Sn4Ge3Si5 in #8 (at 6 GPa) was studied in DFT-PBEsol, where its average volume per atom equals 24 Å³/atom. Within GFN1-xTB (tight binding), In2PAs in #160 (remark: without LO-TO splitting) is found to have an ω_max(Γ) of 326 cm-1. calcite-type VBO3 was studied in TPSS, where its magnetization M equals 0.4 μB/atom. Experiment gives VBO3 (R-3c) a saturation moment per atom of 0.362 μB (single crystal, static magnetisation). Pt4AlTlP3I3 in #156 (-4.5% [0001] uniaxial strain) was studied in DFT-PBEsol, where its cell length a equals 7.437 Å, its c equals 5.264 Å, its density equals 9.783 g cm⁻³, its mean nearest-neighbour (NN) spacing equals 2.513 Å, its min. Tl–1NN distance equals 2.867 Å and its maximum first-shell Tl–neighbour separation r_max equals 2.936 Å.